DFT results

monoclinic Si2Sn (C2/m)
functional: GFN1-xTB (tight binding)
volume per atom: 24.9 A^3/atom

(11-20) rhombohedral ordered Ga0.5Al0.5N surface (R3m), 4.7 Å film
functional: HSE06@PBE
calculated bandgap energy: 2.62 eV

triclinic NbO15Ta5 (P1)
functional: GGA-PBEsol
remark: doubtful
harmonic mean of the directional hole effective masses: 2.305 m0

Hf3CN2 (P-3m1)
functional: PET-OMat-S (machine-learned potential)
polycrystalline shear modulus in the Voigt-Reuss-Hill approximation: 157.4 GPa
E_VRH: 388.6 GPa
elastic stiffness coefficient c11: 450.2 GPa
elastic stiffness coefficient c12: 133.5 GPa
elastic stiffness coefficient c13: 151.8 GPa
elastic stiffness coefficient c33: 422.5 GPa

monoclinic ordered Sn0.25Si0.25Ge0.5 (Pm), gallium-on-silicon substitution (Ga_Si) (site 1 of 3), 1 in 6
functional: DFT-LDA
remark: doubtful
substitutional energy: -0.04 eV

monoclinic K2NbO6Sb (Pm), neutral oxygen vacancy (V_O) (site 5 of 5), 30-atom cell, from the pure elements
functional: SevenNet-0 (machine-learned potential)
E_form: 2.61 eV

orthorhombic MoSi6Ti2 (C222), vanadium-on-molybdenum substitution, 1 in 4
functional: r²SCAN
substitutional energy: 0.13 eV

(11-20) rhombohedral HgSSeZn surface (R3m), 8.3 Å film
functional: Stillinger-Weber (force field)
surface energy γ: 0.79 J/m²

rhombohedral Bi (R-3m), (11-20) surface, 11.5 Å film
functional: WC
remark: doubtful
density of states N(E) averaged over approximately E_F ± 0.2 eV: 0.112 states/eV per atom

ZnSiN2 (P3m1), (11-20) surface, 7.6 Å film
functional: optB88-vdW
electron affinity: 4.40 eV

trigonal tantalum disilicide (TaSi2) (P3112), antimony-on-silicon substitution (Sb_Si), 1 in 18
functional: GGA-PBEsol
substitutional energy: 1.84 eV

clinoenstatite-type magnesium metagermanate, lithium-on-magnesium substitution (Li_Mg) (site 1 of 2), 25% Li
functional: DFT-LDA
total magnetic moment per cell: 1 μ_B
largest on-site spin moment: 0.382 μ_B

orthorhombic titanium(IV) oxide (TiO2) (Pnma), (010) face, 5.6 Å film
functional: MACE-MPA-0 (machine-learned potential)
remark: doubtful
surface energy γ: 0.24 J/m²
lab value: TiO2 (rutile, P42/mnm): mean surface energy 2.2 J/m² (anhydrous surface)

tetragonal ordered Zn0.5Cd0.5Se (P-4m2)
functional: r²SCAN+D4
calculated bandgap energy: 1.37 eV
lab value: Zn0.5Cd0.5Se (alloy, F-43m): band gap 2.1 eV (experimental value quoted from Adachi's 2009 compilation)

orthorhombic AgCuHgI4 (P222), gallium-on-mercury substitution (Ga_Hg), 1 in 4
functional: WC
remark: doubtful
total magnetic moment per cell: 0.453 μ_B
largest on-site spin moment: 0.086 μ_B

rutile tin(IV) oxide (P42/mnm)
functional: PW91
remark: doubtful: it includes the strain energy of another functional's geometry
enthalpy of formation: -1.67 eV/atom
lab value: formation enthalpy -577.6 kJ/mol (298 K)